Compound  Symmetry  Case  Method  Remark  Result  lab value
Janus SnSSe  -  +1.6% biaxial strain in the (0001) plane, other dimensions held  PBE+D3(BJ)  -  average nearest-neighbor distance 2.662 Å; min. Se–1NN distance 2.717 Å; longest Se–X distance (X = first-shell neighbor) 2.717 Å  -
silicon(IV) oxide  P6322  -  PBEsol  -  unit cell dimension a 5.077 Å; unit-cell edge length c 8.602 Å; calculated density 2.078 g/cm³; average nearest-neighbor distance 1.614 Å; closest interatomic contact involving silicon 1.610 Å  a = 5.05, c = 8.26 Å (LHP tridymite, high-temperature phase, listed with 400 C); SiO2 (phase not stated): density 2.65 g/cm³ (crystalline)
elemental gallium  R-3m  -  r2SCAN  -  mean atomic volume 21.7 Å^3/atom  Ga (Cmcm): volume 18.63 Å³/atom (220 K, diffraction)
InGa3Al2N6  P3m1  -  HSE06@PBE  -  calculated lowest direct bandgap 1.986 eV  -
L12 Fe3Ni  -  -  MACE-MPA-0 (machine-learned potential)  -  VRH shear modulus G 46.36 GPa; Young's modulus (Voigt–Reuss–Hill average) 124.5 GPa; elastic stiffness c11 152.1 GPa; elastic stiffness c12 121.2 GPa; elastic stiffness c44 92.70 GPa; Poisson's ratio νH in the Hill approximation 0.342  -
B2 RuAl  Pm-3m  -1.5% biaxial strain in the (111) plane  PET-MAD-S 1.6 (machine-learned potential)  -  strain energy 7.874 meV/atom; average in-plane stress (tensile positive) -6.496 GPa  -
AuCu2  P-3m1  -2% uniaxial strain along [0001]  revPBE  without LO-TO splitting  ω_max(Γ) 232 cm⁻¹  -
wurtzite ZnS  P63mc  -  PET-MAD-S 1.6+D3(BJ) (machine-learned potential)  -  mean atomic volume 19.3 Å^3/atom  volume 19.81 Å³/atom (diffraction)
BaSrHf2O6  P4/mmm  -  PBE  -  VRH shear modulus G 98.54 GPa; Young's modulus (Voigt–Reuss–Hill average) 245.3 GPa; elastic stiffness c11 328.4 GPa; elastic stiffness c12 77.24 GPa; elastic stiffness c13 75.33 GPa  -
GaAlAsSb  R3m  -  PET-MAD-S 1.6 (machine-learned potential)  -  VRH shear modulus G 33.88 GPa; Young's modulus (Voigt–Reuss–Hill average) 85.33 GPa; elastic stiffness c11 109.3 GPa; elastic stiffness c12 36.89 GPa; elastic stiffness c13 29.57 GPa; elastic stiffness c33 121.4 GPa  -
AcH2  Fm-3m  -1.5% uniaxial strain along [111]  PBEsol  -  mean density of states in a window of roughly ±0.2 eV centred on EF 0.299 states/eV per atom; avg. Fermi velocity vF 5.714 10⁵ m/s; strain energy 1.342 meV/atom; tension-positive uniaxial stress -1.637 GPa  -
Fe2CoPdNi4  Pmmm  -  optB88-vdW  -  magnetic moment per atom 1.26 μ_B/atom  -
Mg2CoO3F  Pnma  -  PBE+U  -  largest single-site spin moment (m_max) 2.970 Bohr magnetons  -
bromargyrite (silver monobromide)  -  -1% biaxial strain in the (111) plane  PW91  -  strain energy 0.592 meV/atom; average in-plane stress (tensile positive) -0.368 GPa  -
PdCo2  C2/c  -  PBE  -  magnetic moment per atom 1.27 μ_B/atom  -
LiCoF4  P21/c  +1% uniaxial strain along [100]  MACE-MPA-0 (machine-learned potential)  not the ground state  mean atomic volume 11.8 Å^3/atom  unstrained LiCoF4 (P21/c): volume 10.61 Å³/atom (diffraction)
NaCu2  Fd-3m  -  optB88-vdW  -  mean atomic volume 15.5 Å^3/atom  -
α-AgGaO2  R-3m  -  PBEsol  -  mean atomic volume 11.9 Å^3/atom  AgGaO2 (Pna21): volume 13.59 Å³/atom (293 K, diffraction)
fluorite-type PtGa2  Fm-3m  +1.6% biaxial strain in the (001) plane, other dimensions held  vdW-DF-cx  -  calculated E_gap 0.00 eV  unstrained PtGa2 (CaF2 type, Fm-3m): band gap 0 eV (a metal, no gap)
Ge2SeTe  P4/mmm  -  r2SCAN  -  heat of formation -0.03 eV atom⁻¹  -
YHfC4  Pmmm  +1% biaxial strain in the (001) plane  PBEsol  -  mean density of states in a window of roughly ±0.2 eV centred on EF 0.207 states/eV per atom; strain energy 3.814 meV/atom; average in-plane stress (tensile positive) 6.085 GPa  -
Mg2SnGeO6  R3  +1.5% shear strain between [0001] and [11-20]  RPBE+D3  doubtful: it includes the strain energy of another functional's geometry  strain energy 0.543 meV/atom  -
copper monoxide  P42/mmc  +3% biaxial strain in the (100) plane  SevenNet-0 (machine-learned potential)  -  mean atomic volume 11.4 Å^3/atom  unstrained CuO (C2/c): volume 10.11 Å³/atom (diffraction)
Li2MnTa3O8  R3m  -  PBE  -  calculated E_gap 0.00 eV  -
CdZnS2  P-4m2  +0.5% biaxial strain in the (110) plane  SevenNet-l3i5 (machine-learned potential)  -  strain energy 0.209 meV/atom; average in-plane stress (tensile positive) 0.289 GPa  -
PdCoAl4  R-3m  at 10 GPa  rVV10  -  mean density of states in a window of roughly ±0.2 eV centred on EF 0.469 states/eV per atom  -
PbHgS2  R-3m  at 2 GPa  LDA  -  mean atomic volume 21.6 Å^3/atom  -
W2Mo2S7Se  P3m1  at 1.5 GPa  HSE06@PBE  -  calculated lowest direct bandgap 1.730 eV  -
SnPb3C2Ge2  Pmm2  -  PBEsol  -  mean density of states in a window of roughly ±0.2 eV centred on EF 0.276 states/eV per atom  -
TiMoCN  R3m  -  PET-OMat-S (machine-learned potential)  -  softest optical mode frequency at q = 0 (negative if unstable) 143.1 cm⁻¹  -
zinc-blende CdS  F-43m  -  r2SCAN  -  Poisson's ratio νH in the Hill approximation 0.373; polycrystalline P-wave velocity 4.214 km/s; polycrystalline shear wave velocity 1.897 km/s; Debye temperature from elastic wave velocities 217.0 K  CdS (hexagonal, P63mc): Poisson's ratio 0.38 (293 K, polycrystal average from single-crystal data), Debye temperature 215 K; CdS (hexagonal, point group 6mm, P63mc): longitudinal speed of sound 4500 m/s (single crystal, extensional mode); CdS (wurtzite, P63mc): transverse speed of sound 1.84 km/s
AgCu2Sb  F-43m  at 2 GPa  PET-MAD-S 1.6 (machine-learned potential)  -  mean atomic volume 16.3 Å^3/atom  -